cubic NbTiCl6 (Fm-3m, #225) | PBEsol | atomic volume: 27.0 Å³/atom
AlCu (Cmmm) | PBEsol | atomic volume: 13.4 Å³/atom [observed: AlCu (C2/m): volume = 14.03 Å³/atom (diffraction)]
fluorite-type CuAl2, biaxial ε∥ = -1%, (001) plane | EAM (force field) | atomic volume: 15.0 Å³/atom [observed: unstrained CuAl2 (I4/mcm): volume = 14.96 Å³/atom (diffraction)]
rhombohedral Sn3WS8 (R-3m, #166) | PBE | atomic volume: 24.2 Å³/atom
rhombohedral V3IrO6 (R3m, #160), biaxial ε∥ = -3%, (0001) plane | PBE | atomic volume: 21.2 Å³/atom
orthorhombic Al5Nb3 (Pmmm, #47), biaxial ε∥ = +0.75%, (001) plane | PBEsol | atomic volume: 16.2 Å³/atom
elpasolite Cs2LiLaCl6 (Fm-3m), at 1 GPa | PBE | atomic volume: 30.4 Å³/atom
hexagonal PtHf3 (P63/mmc, #194), pressurized to 2.5 GPa | SevenNet-0 (machine-learned potential) | atomic volume: 19.7 Å³/atom
hexagonal SnCuLu (P63mc, #186) | PBEsol | atomic volume: 19.8 Å³/atom
orthorhombic PtMoWSi3 (Amm2, #38) | r2SCAN | atomic volume: 14.2 Å³/atom
rhombohedral CaSrSTe (R3m, #160) | rVV10 | atomic volume: 30.1 Å³/atom
FePtNi2 (P-6m2), -2.4% uniaxial strain along [1-100] | MACE-MPA-0 (machine-learned potential) | atomic volume: 12.7 Å³/atom
monoclinic Ga2In3ScAs6 (Cm, #8) | PET-OMAD-S+D3(BJ) (machine-learned potential) | atomic volume: 25.4 Å³/atom
cubic BTO (Pm-3m, #221), pressurized to 4 GPa | LDA | atomic volume: 12.1 Å³/atom [observed: BaTiO3 (Pm-3m) at ambient pressure: volume = 12.86 Å³/atom (diffraction)]
rhombohedral Bi2MnP2I2 (R-3m, #166) | rev-vdW-DF2 | atomic volume: 27.7 Å³/atom
Ti5CoSb2 (I4/mcm) | PBE | atomic volume: 17.4 Å³/atom